Calculated properties

C10H9N3 [P-1], at 1.5 GPa; rVV10; cell volume per atom: 9 Å3/atom [experiment: C10H9N3 (P-1) at ambient pressure: volume 10.40 Å³/atom (200 K, diffraction)]
RbAuF4 [P4/mmm]; r²SCAN; unit-cell parameter a: 4.258 Å; cell length c: 6.372 Å; calculated density: 5.152 g/cm³; mean nearest-neighbor separation: 2.240 Å; largest Au–ligand distance in the first coordination shell: 2.129 Å [experiment: RbAuF4 (KBrF4 type, I4/mcm): density 5.25 g/cm³ (powder, X-ray density)]